Calculated properties

| Compound | Symmetry | Case | measured | Theory | Volume [Å³/atom] |
|---|---|---|---|---|---|
| HgZnSTe | R3m | at 2 GPa | - | PET-MAD-S 1.6 (machine-learned potential) | 26.2 |
| Fe8NbHf3 | P3m1 | uniaxial strain ∥ [0001]: +1.6% | - | SevenNet-l3i5 (machine-learned potential) | 14.0 |
| Mg4CdS5 | R3m | - | - | PBEsol | 23.0 |
| Ga4Tl4SSe7 | Pm | - | - | vdW-DF-C09 | 27.4 |
| In4NPAs2 | R3m | - | - | LDA | 23.6 |
| Mo2S3Se | P3m1 | 1.5 GPa | - | r2SCAN+D3(BJ) | 17.9 |
| AlIn3 | P4/mmm | - | - | PBEsol | 23.4 |
| Mo2Ti4CN | P-3m1 | - | - | r²SCAN | 13.3 |
| NbY3O7 | Cmmm | 5 GPa | - | r²SCAN | 13.0 |
| Pt3Ru5 | P-6m2 | biaxial ε_∥ = -1%, (0001) plane | - | PBEsol | 13.8 |
| SnGe5N8 | Pm | - | - | PBEsol | 13.0 |
| rhombohedral perovskite AlLaO3 | - | biaxial ε_∥ = +2%, (0001) plane | unstrained AlLaO3 (R-3c): volume = 10.85 Å³/atom (diffraction) | PBEsol | 11.1 |
| WHfCN | P3m1 | uniaxial strain ∥ [0001]: +1.5% | - | PET-OMAD-S (machine-learned potential) | 11.1 |
| monoclinic MnLi2O3 | - | - | volume = 8.32 Å³/atom (diffraction) | CHGNet 0.3.0 (machine-learned potential) | 8.7 |
| AlInAsSb | R3m | - | - | revPBE+D3(BJ) | 22.4 |
| Al3Ga5Se8 | P3m1 | - | - | r2SCAN+D3(BJ) | 24.6 |